First-principles data

Task: estimate the r²SCAN result for cubic francium potassium lutetium iodide (Fr2KLuI6) [#225] (remark: without LO-TO splitting).
Answer: highest-frequency Γ mode without LO–TO splitting 144 1/cm

Task: estimate the r²SCAN result for orthorhombic cesium gold cadmium telluride (CsAuCdTe2) [#67] (remark: without LO-TO splitting).
Answer: highest-frequency Γ mode without LO–TO splitting 191 1/cm

Task: estimate the GGA-PBEsol result for tetragonal yttrium copper phosphide (YCuP2) [#119] (remark: without LO-TO splitting).
Answer: highest-frequency Γ mode without LO–TO splitting 436 1/cm

Q: What does HSE03+SOC give for rhombohedral sodium bismuth hafnium oxide (NaBiHf2O6) [#146] (remark: without LO-TO splitting)?
A: The highest-frequency Γ mode without LO–TO splitting is 806 1/cm.

Task: estimate the HSE result for monoclinic magnesium beryllium selenide (Mg2BeSe3) [#9] (on the lattice of Mg2BeS3) (remark: without LO-TO splitting).
Answer: highest-frequency Γ mode without LO–TO splitting 594 1/cm

Task: estimate the HSEsol result for tetragonal calcium palladium boride (CaPd3B) [#99] (remark: without LO-TO splitting).
Answer: highest-frequency Γ mode without LO–TO splitting 510 1/cm

Q: What does HSE give for orthorhombic Ti-Cu compound TiCu3 [#59] (remark: without LO-TO splitting)?
A: The highest-frequency Γ mode without LO–TO splitting is 266 1/cm.

Task: estimate the GGA-PBEsol result for Hf2CAl [R3m] (remark: without LO-TO splitting).
Answer: highest-frequency Γ mode without LO–TO splitting 616 1/cm

Task: estimate the GGA-PBEsol result for tetragonal indium tin telluride (In2SnTe) [#122] (remark: without LO-TO splitting).
Answer: highest-frequency Γ mode without LO–TO splitting 191 1/cm

Q: What does GGA-PBEsol give for rhombohedral barium calcium fluoride (BaCaF2) [#166] (+1.6% uniaxial strain along [11-20]) (remark: without LO-TO splitting)?
A: The highest-frequency Γ mode without LO–TO splitting is 311 1/cm.

Task: estimate the GGA-PBEsol result for rhombohedral CdIn4P4Se [#160] (on the lattice of CdGa4P4Se) (remark: without LO-TO splitting).
Answer: highest-frequency Γ mode without LO–TO splitting 409 1/cm

Task: estimate the r2SCAN+D3(BJ) result for rhombohedral rubidium hexachlorozirconate [#148] (remark: without LO-TO splitting).
Answer: highest-frequency Γ mode without LO–TO splitting 333 1/cm

Task: estimate the r2SCAN+D3(BJ) result for beta-vanadia [#11] (+1.2% biaxial strain in the (001) plane) (remark: without LO-TO splitting).
Answer: highest-frequency Γ mode without LO–TO splitting 1100 1/cm
In experiments on unstrained V2O5 (P21/m), the highest zone-centre phonon is 1017 cm⁻¹ (powder, Raman spectroscopy).

Task: estimate the GGA-PBEsol result for orthorhombic In5P4As [#44] (remark: without LO-TO splitting).
Answer: highest-frequency Γ mode without LO–TO splitting 330 1/cm

Task: estimate the HSE result for CaScSb [P4/nmm] (remark: without LO-TO splitting).
Answer: highest-frequency Γ mode without LO–TO splitting 245 1/cm

Task: estimate the GGA-PBEsol result for tetragonal Ca2CdNSb [#123] (on the lattice of Ca2ZnNSb) (remark: without LO-TO splitting).
Answer: highest-frequency Γ mode without LO–TO splitting 831 1/cm

Q: What does r²SCAN give for NaIn3P2Te2 [P-4m2] (remark: without LO-TO splitting)?
A: The highest-frequency Γ mode without LO–TO splitting is 309 1/cm.

Q: What does SOGGA give for rhombohedral palladium platinum bromide (PdPtBr6) [#148] (remark: doubtful: a missing or small moment may come from starting with too little spin, or none; without LO-TO splitting)?
A: The highest-frequency Γ mode without LO–TO splitting is 213 1/cm.

Q: What does GGA-PBEsol give for BeZn4S3Te2 [R3m] (remark: without LO-TO splitting)?
A: The highest-frequency Γ mode without LO–TO splitting is 503 1/cm.

Q: What does PET-MAD-S 1.6+D3(BJ) (machine-learned potential) give for triclinic tungsten sulfide tetrachloride [#2] (remark: without LO-TO splitting)?
A: The highest-frequency Γ mode without LO–TO splitting is 570 1/cm.

Q: What does HSE give for hexagonal Hf-Pt-Al compound Hf6PtAl2 [#189] (remark: without LO-TO splitting)?
A: The highest-frequency Γ mode without LO–TO splitting is 316 1/cm.

Q: What does PET-MAD-S 1.6+D3(BJ) (machine-learned potential) give for monoclinic CdZn3Hg2S5Se [#8] (+3.6% biaxial strain in the (001) plane, other dimensions held) (remark: without LO-TO splitting)?
A: The highest-frequency Γ mode without LO–TO splitting is 297 1/cm.

Task: estimate the PET-OMAD-S+D3(BJ) (machine-learned potential) result for In2Ga2AlN5 [Imm2] (remark: without LO-TO splitting).
Answer: highest-frequency Γ mode without LO–TO splitting 710 1/cm

Q: What does r²SCAN give for WRu3Co2 [P-6m2] (remark: without LO-TO splitting)?
A: The highest-frequency Γ mode without LO–TO splitting is 250 1/cm.

Q: What does GGA-PBEsol give for hexagonal HfTiBS [#186] (remark: without LO-TO splitting)?
A: The highest-frequency Γ mode without LO–TO splitting is 594 1/cm.

Q: What does GGA-PBEsol give for orthorhombic Y-Ru-Co-Zn compound Y2RuCoZn [#44] (remark: without LO-TO splitting)?
A: The highest-frequency Γ mode without LO–TO splitting is 222 1/cm.

Task: estimate the GGA-PBEsol result for Cd5ZnS2Te4 [P3m1] (remark: without LO-TO splitting).
Answer: highest-frequency Γ mode without LO–TO splitting 302 1/cm

Q: What does PBEsol+D3(BJ) give for hexagonal cesium cadmium antimonide (CsCdSb) [#194] (remark: without LO-TO splitting)?
A: The highest-frequency Γ mode without LO–TO splitting is 182 1/cm.

Q: What does PET-OMat-S (machine-learned potential) give for D019 Fe3Sn [#194] (+0.5% uniaxial strain along [1-100]) (remark: without LO-TO splitting)?
A: The highest-frequency Γ mode without LO–TO splitting is 266 1/cm.

Task: estimate the PET-MAD-S 1.6 (machine-learned potential) result for tetragonal rubidium potassium cadmium oxide (RbKCdO2) [#107] (remark: without LO-TO splitting).
Answer: highest-frequency Γ mode without LO–TO splitting 622 1/cm

Task: estimate the MACE-MPA-0 (machine-learned potential) result for orthorhombic platinum bismuth telluride (PtBiTe) [#31] (on the lattice of PtSbTe) (remark: without LO-TO splitting).
Answer: highest-frequency Γ mode without LO–TO splitting 170 1/cm

Task: estimate the SevenNet-0 (machine-learned potential) result for cubic Mg-Hf-Ir-Al compound MgHfIrAl [#216] (on the lattice of MgHfIrGa) (remark: without LO-TO splitting).
Answer: highest-frequency Γ mode without LO–TO splitting 256 1/cm